First-principles data

Compound  Symmetry  Functional  Remark  Result  experiment
CuO4Pd3  Pnnm  r²SCAN+rVV10  without scattering by spins  r2SCAN phonon thermal conductivity in the a direction at room temperature from Boltzmann transport theory 53.87 W m-1 K-1; b-axis κl at room temperature obtained by solving the BTE with the r²SCAN functional 57.43 W m-1 K-1; c-axis phonon thermal conductivity κph at room temperature (Boltzmann transport equation, r²SCAN meta-GGA) 57.56 W m-1 K-1; directionally averaged lattice thermal conductivity κl at room temperature for a monoisotopic composition (Peierls–Boltzmann equation, r2SCAN) 61.13 W m-1 K-1; phonon thermal conductivity κph in the direction where it is highest, from the Boltzmann equation with r2SCAN at room temperature 57.56 W m-1 K-1  -
Ca2Co3N3Sr  Pmmm  DFT-r2SCAN  without scattering by spins  r2SCAN phonon thermal conductivity in the a direction at room temperature from Boltzmann transport theory 37.10 W m-1 K-1; b-axis κl at room temperature obtained by solving the BTE with the r²SCAN functional 18.56 W m-1 K-1; c-axis phonon thermal conductivity κph at room temperature (Boltzmann transport equation, r²SCAN meta-GGA) 5.83 W m-1 K-1; directionally averaged lattice thermal conductivity κl at room temperature for a monoisotopic composition (Peierls–Boltzmann equation, r2SCAN) 20.72 W m-1 K-1; phonon thermal conductivity κph in the direction where it is highest, from the Boltzmann equation with r2SCAN at room temperature 37.10 W m-1 K-1  -
stannite Cu2CdGeSe4  I-42m  DFT-r2SCAN  -  r2SCAN phonon thermal conductivity in the a direction at room temperature from Boltzmann transport theory 4.32 W m-1 K-1; b-axis κl at room temperature obtained by solving the BTE with the r²SCAN functional 4.32 W m-1 K-1; c-axis phonon thermal conductivity κph at room temperature (Boltzmann transport equation, r²SCAN meta-GGA) 3.93 W m-1 K-1; thermal-conductivity-weighted median phonon mean free path at room temperature from r2SCAN BTE calculations 143.3 nm; directionally averaged lattice thermal conductivity κl at room temperature for a monoisotopic composition (Peierls–Boltzmann equation, r2SCAN) 4.23 W m-1 K-1; four-phonon scattering rate of heat-carrying phonons normalized to their total rate at room temperature (Boltzmann equation, r2SCAN functional) 17.9 %  -
AlGa2N3  Cmc2_1  DFT-r2SCAN  -  r2SCAN phonon thermal conductivity in the a direction at room temperature from Boltzmann transport theory 113.69 W m-1 K-1; b-axis κl at room temperature obtained by solving the BTE with the r²SCAN functional 121.09 W m-1 K-1; c-axis phonon thermal conductivity κph at room temperature (Boltzmann transport equation, r²SCAN meta-GGA) 123.90 W m-1 K-1; thermal-conductivity-weighted median phonon mean free path at room temperature from r2SCAN BTE calculations 634.9 nm; directionally averaged lattice thermal conductivity κl at room temperature for a monoisotopic composition (Peierls–Boltzmann equation, r2SCAN) 126.74 W m-1 K-1; four-phonon scattering rate of heat-carrying phonons normalized to their total rate at room temperature (Boltzmann equation, r2SCAN functional) 2.4 %  -
beryllium iodide  I4_1/acd  r²SCAN+rVV10  -  r2SCAN phonon thermal conductivity in the a direction at room temperature from Boltzmann transport theory 0.64 W m-1 K-1; b-axis κl at room temperature obtained by solving the BTE with the r²SCAN functional 0.64 W m-1 K-1; c-axis phonon thermal conductivity κph at room temperature (Boltzmann transport equation, r²SCAN meta-GGA) 0.93 W m-1 K-1; thermal-conductivity-weighted median phonon mean free path at room temperature from r2SCAN BTE calculations 24.7 nm; directionally averaged lattice thermal conductivity κl at room temperature for a monoisotopic composition (Peierls–Boltzmann equation, r2SCAN) 0.74 W m-1 K-1; four-phonon scattering rate of heat-carrying phonons normalized to their total rate at room temperature (Boltzmann equation, r2SCAN functional) 9.0 %  -
AsIn4P3  Pmn2_1  r²SCAN+rVV10  -  r2SCAN phonon thermal conductivity in the a direction at room temperature from Boltzmann transport theory 37.07 W m-1 K-1; b-axis κl at room temperature obtained by solving the BTE with the r²SCAN functional 38.59 W m-1 K-1; c-axis phonon thermal conductivity κph at room temperature (Boltzmann transport equation, r²SCAN meta-GGA) 34.71 W m-1 K-1; thermal-conductivity-weighted median phonon mean free path at room temperature from r2SCAN BTE calculations 877.8 nm; directionally averaged lattice thermal conductivity κl at room temperature for a monoisotopic composition (Peierls–Boltzmann equation, r2SCAN) 36.92 W m-1 K-1; four-phonon scattering rate of heat-carrying phonons normalized to their total rate at room temperature (Boltzmann equation, r2SCAN functional) 27.1 %  -
S2Te7  C2  r²SCAN+rVV10  -  r2SCAN phonon thermal conductivity in the a direction at room temperature from Boltzmann transport theory 0.87 W m-1 K-1; b-axis κl at room temperature obtained by solving the BTE with the r²SCAN functional 1.05 W m-1 K-1; c-axis phonon thermal conductivity κph at room temperature (Boltzmann transport equation, r²SCAN meta-GGA) 1.60 W m-1 K-1; thermal-conductivity-weighted median phonon mean free path at room temperature from r2SCAN BTE calculations 20.1 nm; directionally averaged lattice thermal conductivity κl at room temperature for a monoisotopic composition (Peierls–Boltzmann equation, r2SCAN) 1.18 W m-1 K-1; four-phonon scattering rate of heat-carrying phonons normalized to their total rate at room temperature (Boltzmann equation, r2SCAN functional) 7.9 %  -
Ag2CdSiTe4  Pc  r²SCAN+rVV10  -  r2SCAN phonon thermal conductivity in the a direction at room temperature from Boltzmann transport theory 0.65 W m-1 K-1; b-axis κl at room temperature obtained by solving the BTE with the r²SCAN functional 0.59 W m-1 K-1; c-axis phonon thermal conductivity κph at room temperature (Boltzmann transport equation, r²SCAN meta-GGA) 0.69 W m-1 K-1; thermal-conductivity-weighted median phonon mean free path at room temperature from r2SCAN BTE calculations 44.6 nm; directionally averaged lattice thermal conductivity κl at room temperature for a monoisotopic composition (Peierls–Boltzmann equation, r2SCAN) 0.65 W m-1 K-1; four-phonon scattering rate of heat-carrying phonons normalized to their total rate at room temperature (Boltzmann equation, r2SCAN functional) 28.4 %  -
AlBe2LiS4  P2_1/c  DFT-r2SCAN  -  r2SCAN phonon thermal conductivity in the a direction at room temperature from Boltzmann transport theory 20.48 W m-1 K-1; b-axis κl at room temperature obtained by solving the BTE with the r²SCAN functional 13.38 W m-1 K-1; c-axis phonon thermal conductivity κph at room temperature (Boltzmann transport equation, r²SCAN meta-GGA) 18.77 W m-1 K-1; thermal-conductivity-weighted median phonon mean free path at room temperature from r2SCAN BTE calculations 144.0 nm; directionally averaged lattice thermal conductivity κl at room temperature for a monoisotopic composition (Peierls–Boltzmann equation, r2SCAN) 17.74 W m-1 K-1; four-phonon scattering rate of heat-carrying phonons normalized to their total rate at room temperature (Boltzmann equation, r2SCAN functional) 6.4 %  -
BGdO5Si  P2_1/c  DFT-r2SCAN  without scattering by spins  r2SCAN phonon thermal conductivity in the a direction at room temperature from Boltzmann transport theory 5.42 W m-1 K-1; b-axis κl at room temperature obtained by solving the BTE with the r²SCAN functional 6.24 W m-1 K-1; c-axis phonon thermal conductivity κph at room temperature (Boltzmann transport equation, r²SCAN meta-GGA) 6.76 W m-1 K-1; directionally averaged lattice thermal conductivity κl at room temperature for a monoisotopic composition (Peierls–Boltzmann equation, r2SCAN) 6.21 W m-1 K-1; phonon thermal conductivity κph in the direction where it is highest, from the Boltzmann equation with r2SCAN at room temperature 6.87 W m-1 K-1  -
AlBe2Cl8Ge4LiS8  C2  DFT-r2SCAN  -  r2SCAN phonon thermal conductivity in the a direction at room temperature from Boltzmann transport theory 0.70 W m-1 K-1; b-axis κl at room temperature obtained by solving the BTE with the r²SCAN functional 0.49 W m-1 K-1; c-axis phonon thermal conductivity κph at room temperature (Boltzmann transport equation, r²SCAN meta-GGA) 0.69 W m-1 K-1; thermal-conductivity-weighted median phonon mean free path at room temperature from r2SCAN BTE calculations 20.5 nm; directionally averaged lattice thermal conductivity κl at room temperature for a monoisotopic composition (Peierls–Boltzmann equation, r2SCAN) 0.64 W m-1 K-1; four-phonon scattering rate of heat-carrying phonons normalized to their total rate at room temperature (Boltzmann equation, r2SCAN functional) 18.0 %  -
NiGa2S4  P-3m1  r²SCAN+rVV10  without scattering by spins  r2SCAN phonon thermal conductivity in the a direction at room temperature from Boltzmann transport theory 25.90 W m-1 K-1; b-axis κl at room temperature obtained by solving the BTE with the r²SCAN functional 25.90 W m-1 K-1; c-axis phonon thermal conductivity κph at room temperature (Boltzmann transport equation, r²SCAN meta-GGA) 2.83 W m-1 K-1; directionally averaged lattice thermal conductivity κl at room temperature for a monoisotopic composition (Peierls–Boltzmann equation, r2SCAN) 18.64 W m-1 K-1; largest principal value of the lattice thermal conductivity tensor at room temperature from r²SCAN with van der Waals interactions 25.9 W m-1 K-1  -
GeSSeSn  R3m  r²SCAN+rVV10  -  r2SCAN phonon thermal conductivity in the a direction at room temperature from Boltzmann transport theory 6.76 W m-1 K-1; b-axis κl at room temperature obtained by solving the BTE with the r²SCAN functional 6.76 W m-1 K-1; c-axis phonon thermal conductivity κph at room temperature (Boltzmann transport equation, r²SCAN meta-GGA) 0.95 W m-1 K-1; thermal-conductivity-weighted median phonon mean free path at room temperature from r2SCAN BTE calculations 28.9 nm; directionally averaged lattice thermal conductivity κl at room temperature for a monoisotopic composition (Peierls–Boltzmann equation, r2SCAN) 4.93 W m-1 K-1; four-phonon scattering rate of heat-carrying phonons normalized to their total rate at room temperature (Boltzmann equation, r2SCAN functional) 6.5 %  -
BeGa2GeN4  Pc  r²SCAN+rVV10  -  r2SCAN phonon thermal conductivity in the a direction at room temperature from Boltzmann transport theory 74.76 W m-1 K-1; b-axis κl at room temperature obtained by solving the BTE with the r²SCAN functional 64.13 W m-1 K-1; c-axis phonon thermal conductivity κph at room temperature (Boltzmann transport equation, r²SCAN meta-GGA) 74.34 W m-1 K-1; thermal-conductivity-weighted median phonon mean free path at room temperature from r2SCAN BTE calculations 316.1 nm; directionally averaged lattice thermal conductivity κl at room temperature for a monoisotopic composition (Peierls–Boltzmann equation, r2SCAN) 79.39 W m-1 K-1; four-phonon scattering rate of heat-carrying phonons normalized to their total rate at room temperature (Boltzmann equation, r2SCAN functional) 1.7 %  -
Ce2CdN2Se2  P42/nmc  DFT-r2SCAN  -  r2SCAN phonon thermal conductivity in the a direction at room temperature from Boltzmann transport theory 7.10 W m-1 K-1; b-axis κl at room temperature obtained by solving the BTE with the r²SCAN functional 7.10 W m-1 K-1; c-axis phonon thermal conductivity κph at room temperature (Boltzmann transport equation, r²SCAN meta-GGA) 1.87 W m-1 K-1; thermal-conductivity-weighted median phonon mean free path at room temperature from r2SCAN BTE calculations 12.9 nm; directionally averaged lattice thermal conductivity κl at room temperature for a monoisotopic composition (Peierls–Boltzmann equation, r2SCAN) 5.41 W m-1 K-1; four-phonon scattering rate of heat-carrying phonons normalized to their total rate at room temperature (Boltzmann equation, r2SCAN functional) 8.0 %  -
CuInSTe  I2_12_12_1  r²SCAN+rVV10  -  r2SCAN phonon thermal conductivity in the a direction at room temperature from Boltzmann transport theory 6.07 W m-1 K-1; b-axis κl at room temperature obtained by solving the BTE with the r²SCAN functional 5.79 W m-1 K-1; c-axis phonon thermal conductivity κph at room temperature (Boltzmann transport equation, r²SCAN meta-GGA) 4.57 W m-1 K-1; thermal-conductivity-weighted median phonon mean free path at room temperature from r2SCAN BTE calculations 100.6 nm; directionally averaged lattice thermal conductivity κl at room temperature for a monoisotopic composition (Peierls–Boltzmann equation, r2SCAN) 5.54 W m-1 K-1; four-phonon scattering rate of heat-carrying phonons normalized to their total rate at room temperature (Boltzmann equation, r2SCAN functional) 19.5 %  -
Ba2O8Sn3  C2/m  DFT-r2SCAN  -  r2SCAN phonon thermal conductivity in the a direction at room temperature from Boltzmann transport theory 5.24 W m-1 K-1; b-axis κl at room temperature obtained by solving the BTE with the r²SCAN functional 6.52 W m-1 K-1; c-axis phonon thermal conductivity κph at room temperature (Boltzmann transport equation, r²SCAN meta-GGA) 8.01 W m-1 K-1; thermal-conductivity-weighted median phonon mean free path at room temperature from r2SCAN BTE calculations 62.1 nm; directionally averaged lattice thermal conductivity κl at room temperature for a monoisotopic composition (Peierls–Boltzmann equation, r2SCAN) 6.63 W m-1 K-1; four-phonon scattering rate of heat-carrying phonons normalized to their total rate at room temperature (Boltzmann equation, r2SCAN functional) 3.3 %  -
RbK2InAs2  Pbcm  r²SCAN+rVV10  -  r2SCAN phonon thermal conductivity in the a direction at room temperature from Boltzmann transport theory 0.65 W m-1 K-1; b-axis κl at room temperature obtained by solving the BTE with the r²SCAN functional 0.77 W m-1 K-1; c-axis phonon thermal conductivity κph at room temperature (Boltzmann transport equation, r²SCAN meta-GGA) 1.03 W m-1 K-1; thermal-conductivity-weighted median phonon mean free path at room temperature from r2SCAN BTE calculations 12.3 nm; directionally averaged lattice thermal conductivity κl at room temperature for a monoisotopic composition (Peierls–Boltzmann equation, r2SCAN) 0.82 W m-1 K-1; four-phonon scattering rate of heat-carrying phonons normalized to their total rate at room temperature (Boltzmann equation, r2SCAN functional) 13.0 %  -
CuLi2S2Se2V  Pmm2  DFT-r2SCAN  -  r2SCAN phonon thermal conductivity in the a direction at room temperature from Boltzmann transport theory 2.11 W m-1 K-1; b-axis κl at room temperature obtained by solving the BTE with the r²SCAN functional 1.91 W m-1 K-1; c-axis phonon thermal conductivity κph at room temperature (Boltzmann transport equation, r²SCAN meta-GGA) 8.83 W m-1 K-1; thermal-conductivity-weighted median phonon mean free path at room temperature from r2SCAN BTE calculations 35.4 nm; directionally averaged lattice thermal conductivity κl at room temperature for a monoisotopic composition (Peierls–Boltzmann equation, r2SCAN) 4.42 W m-1 K-1; four-phonon scattering rate of heat-carrying phonons normalized to their total rate at room temperature (Boltzmann equation, r2SCAN functional) 23.3 %  -
KDyTe2  R-3m  r²SCAN+rVV10  -  r2SCAN phonon thermal conductivity in the a direction at room temperature from Boltzmann transport theory 3.65 W m-1 K-1; b-axis κl at room temperature obtained by solving the BTE with the r²SCAN functional 3.65 W m-1 K-1; c-axis phonon thermal conductivity κph at room temperature (Boltzmann transport equation, r²SCAN meta-GGA) 1.98 W m-1 K-1; thermal-conductivity-weighted median phonon mean free path at room temperature from r2SCAN BTE calculations 18.7 nm; directionally averaged lattice thermal conductivity κl at room temperature for a monoisotopic composition (Peierls–Boltzmann equation, r2SCAN) 3.15 W m-1 K-1; four-phonon scattering rate of heat-carrying phonons normalized to their total rate at room temperature (Boltzmann equation, r2SCAN functional) 12.0 %  -
Cu2HgSe4Si  Pmn2_1  DFT-r2SCAN  -  r2SCAN phonon thermal conductivity in the a direction at room temperature from Boltzmann transport theory 1.38 W m-1 K-1; b-axis κl at room temperature obtained by solving the BTE with the r²SCAN functional 1.03 W m-1 K-1; c-axis phonon thermal conductivity κph at room temperature (Boltzmann transport equation, r²SCAN meta-GGA) 1.03 W m-1 K-1; thermal-conductivity-weighted median phonon mean free path at room temperature from r2SCAN BTE calculations 70.8 nm; directionally averaged lattice thermal conductivity κl at room temperature for a monoisotopic composition (Peierls–Boltzmann equation, r2SCAN) 1.16 W m-1 K-1; four-phonon scattering rate of heat-carrying phonons normalized to their total rate at room temperature (Boltzmann equation, r2SCAN functional) 24.2 %  -
Na2PbSn4Zn  Cc  DFT-r2SCAN  -  r2SCAN phonon thermal conductivity in the a direction at room temperature from Boltzmann transport theory 0.80 W m-1 K-1; b-axis κl at room temperature obtained by solving the BTE with the r²SCAN functional 0.71 W m-1 K-1; c-axis phonon thermal conductivity κph at room temperature (Boltzmann transport equation, r²SCAN meta-GGA) 0.72 W m-1 K-1; thermal-conductivity-weighted median phonon mean free path at room temperature from r2SCAN BTE calculations 46.5 nm; directionally averaged lattice thermal conductivity κl at room temperature for a monoisotopic composition (Peierls–Boltzmann equation, r2SCAN) 0.75 W m-1 K-1; four-phonon scattering rate of heat-carrying phonons normalized to their total rate at room temperature (Boltzmann equation, r2SCAN functional) 11.0 %  -
Ge3As2P  C2/m  r²SCAN+rVV10  -  r2SCAN phonon thermal conductivity in the a direction at room temperature from Boltzmann transport theory 5.94 W m-1 K-1; b-axis κl at room temperature obtained by solving the BTE with the r²SCAN functional 33.82 W m-1 K-1; c-axis phonon thermal conductivity κph at room temperature (Boltzmann transport equation, r²SCAN meta-GGA) 7.91 W m-1 K-1; thermal-conductivity-weighted median phonon mean free path at room temperature from r2SCAN BTE calculations 96.8 nm; directionally averaged lattice thermal conductivity κl at room temperature for a monoisotopic composition (Peierls–Boltzmann equation, r2SCAN) 18.01 W m-1 K-1; four-phonon scattering rate of heat-carrying phonons normalized to their total rate at room temperature (Boltzmann equation, r2SCAN functional) 6.4 %  -
half-Heusler zirconium nickel tin  -  DFT-r2SCAN  -  r2SCAN phonon thermal conductivity in the a direction at room temperature from Boltzmann transport theory 17.89 W m-1 K-1; b-axis κl at room temperature obtained by solving the BTE with the r²SCAN functional 17.89 W m-1 K-1; c-axis phonon thermal conductivity κph at room temperature (Boltzmann transport equation, r²SCAN meta-GGA) 17.89 W m-1 K-1; thermal-conductivity-weighted median phonon mean free path at room temperature from r2SCAN BTE calculations 47.3 nm; directionally averaged lattice thermal conductivity κl at room temperature for a monoisotopic composition (Peierls–Boltzmann equation, r2SCAN) 19.95 W m-1 K-1; four-phonon scattering rate of heat-carrying phonons normalized to their total rate at room temperature (Boltzmann equation, r2SCAN functional) 4.0 %  thermal conductivity 11.4 W/(m K) (half-Heusler, 298 K), thermal conductivity 8.8 W/(m K) (half-Heusler, 298 K)
O6Pt2Ti  Pnn2  DFT-r2SCAN  -  r2SCAN phonon thermal conductivity in the a direction at room temperature from Boltzmann transport theory 8.61 W m-1 K-1; b-axis κl at room temperature obtained by solving the BTE with the r²SCAN functional 11.24 W m-1 K-1; c-axis phonon thermal conductivity κph at room temperature (Boltzmann transport equation, r²SCAN meta-GGA) 32.70 W m-1 K-1; thermal-conductivity-weighted median phonon mean free path at room temperature from r2SCAN BTE calculations 56.7 nm; directionally averaged lattice thermal conductivity κl at room temperature for a monoisotopic composition (Peierls–Boltzmann equation, r2SCAN) 17.61 W m-1 K-1; four-phonon scattering rate of heat-carrying phonons normalized to their total rate at room temperature (Boltzmann equation, r2SCAN functional) 7.8 %  -
Cs2CuNbTe4  C2  DFT-r2SCAN  -  r2SCAN phonon thermal conductivity in the a direction at room temperature from Boltzmann transport theory 0.38 W m-1 K-1; b-axis κl at room temperature obtained by solving the BTE with the r²SCAN functional 0.21 W m-1 K-1; c-axis phonon thermal conductivity κph at room temperature (Boltzmann transport equation, r²SCAN meta-GGA) 0.87 W m-1 K-1; thermal-conductivity-weighted median phonon mean free path at room temperature from r2SCAN BTE calculations 11.5 nm; directionally averaged lattice thermal conductivity κl at room temperature for a monoisotopic composition (Peierls–Boltzmann equation, r2SCAN) 0.48 W m-1 K-1; four-phonon scattering rate of heat-carrying phonons normalized to their total rate at room temperature (Boltzmann equation, r2SCAN functional) 15.1 %  -
Al9Bi2CaSb7Te  R3m  DFT-r2SCAN  -  r2SCAN phonon thermal conductivity in the a direction at room temperature from Boltzmann transport theory 16.43 W m-1 K-1; b-axis κl at room temperature obtained by solving the BTE with the r²SCAN functional 16.43 W m-1 K-1; c-axis phonon thermal conductivity κph at room temperature (Boltzmann transport equation, r²SCAN meta-GGA) 3.78 W m-1 K-1; thermal-conductivity-weighted median phonon mean free path at room temperature from r2SCAN BTE calculations 87.6 nm; directionally averaged lattice thermal conductivity κl at room temperature for a monoisotopic composition (Peierls–Boltzmann equation, r2SCAN) 12.69 W m-1 K-1; four-phonon scattering rate of heat-carrying phonons normalized to their total rate at room temperature (Boltzmann equation, r2SCAN functional) 25.4 %  -
S3Si2Te  P2_1  r²SCAN+rVV10  -  r2SCAN phonon thermal conductivity in the a direction at room temperature from Boltzmann transport theory 5.03 W m-1 K-1; b-axis κl at room temperature obtained by solving the BTE with the r²SCAN functional 2.31 W m-1 K-1; c-axis phonon thermal conductivity κph at room temperature (Boltzmann transport equation, r²SCAN meta-GGA) 0.86 W m-1 K-1; thermal-conductivity-weighted median phonon mean free path at room temperature from r2SCAN BTE calculations 34.6 nm; directionally averaged lattice thermal conductivity κl at room temperature for a monoisotopic composition (Peierls–Boltzmann equation, r2SCAN) 2.76 W m-1 K-1; four-phonon scattering rate of heat-carrying phonons normalized to their total rate at room temperature (Boltzmann equation, r2SCAN functional) 9.4 %  -
MgAl2O4  P4122  DFT-r2SCAN  -  r2SCAN phonon thermal conductivity in the a direction at room temperature from Boltzmann transport theory 45.52 W m-1 K-1; b-axis κl at room temperature obtained by solving the BTE with the r²SCAN functional 45.52 W m-1 K-1; c-axis phonon thermal conductivity κph at room temperature (Boltzmann transport equation, r²SCAN meta-GGA) 47.70 W m-1 K-1; thermal-conductivity-weighted median phonon mean free path at room temperature from r2SCAN BTE calculations 131.0 nm; directionally averaged lattice thermal conductivity κl at room temperature for a monoisotopic composition (Peierls–Boltzmann equation, r2SCAN) 46.99 W m-1 K-1; four-phonon scattering rate of heat-carrying phonons normalized to their total rate at room temperature (Boltzmann equation, r2SCAN functional) 2.0 %  MgAl2O4 (spinel, Fd-3m): thermal conductivity 14.6 W/(m K) (300 K), thermal conductivity 14.6 W/(m K) (298 K)
Mg2CdZn2Se5  Imm2  r²SCAN+rVV10  -  r2SCAN phonon thermal conductivity in the a direction at room temperature from Boltzmann transport theory 7.97 W m-1 K-1; b-axis κl at room temperature obtained by solving the BTE with the r²SCAN functional 4.89 W m-1 K-1; c-axis phonon thermal conductivity κph at room temperature (Boltzmann transport equation, r²SCAN meta-GGA) 6.56 W m-1 K-1; thermal-conductivity-weighted median phonon mean free path at room temperature from r2SCAN BTE calculations 101.6 nm; directionally averaged lattice thermal conductivity κl at room temperature for a monoisotopic composition (Peierls–Boltzmann equation, r2SCAN) 6.69 W m-1 K-1; four-phonon scattering rate of heat-carrying phonons normalized to their total rate at room temperature (Boltzmann equation, r2SCAN functional) 15.5 %  -
2H-tungsten disulphide  -  r²SCAN+rVV10  -  r2SCAN phonon thermal conductivity in the a direction at room temperature from Boltzmann transport theory 201.54 W m-1 K-1; b-axis κl at room temperature obtained by solving the BTE with the r²SCAN functional 201.54 W m-1 K-1; c-axis phonon thermal conductivity κph at room temperature (Boltzmann transport equation, r²SCAN meta-GGA) 3.85 W m-1 K-1; thermal-conductivity-weighted median phonon mean free path at room temperature from r2SCAN BTE calculations 370.6 nm; directionally averaged lattice thermal conductivity κl at room temperature for a monoisotopic composition (Peierls–Boltzmann equation, r2SCAN) 185.25 W m-1 K-1; four-phonon scattering rate of heat-carrying phonons normalized to their total rate at room temperature (Boltzmann equation, r2SCAN functional) 4.5 %  thermal conductivity 124 W/(m K) (in the basal plane, 295 K), thermal conductivity 1.7 W/(m K) (along c, 295 K)
wollastonite-type calcium metagermanate  -  DFT-r2SCAN  -  r2SCAN phonon thermal conductivity in the a direction at room temperature from Boltzmann transport theory 2.93 W m-1 K-1; b-axis κl at room temperature obtained by solving the BTE with the r²SCAN functional 2.76 W m-1 K-1; c-axis phonon thermal conductivity κph at room temperature (Boltzmann transport equation, r²SCAN meta-GGA) 2.36 W m-1 K-1; thermal-conductivity-weighted median phonon mean free path at room temperature from r2SCAN BTE calculations 41.5 nm; directionally averaged lattice thermal conductivity κl at room temperature for a monoisotopic composition (Peierls–Boltzmann equation, r2SCAN) 2.71 W m-1 K-1; four-phonon scattering rate of heat-carrying phonons normalized to their total rate at room temperature (Boltzmann equation, r2SCAN functional) 16.0 %  -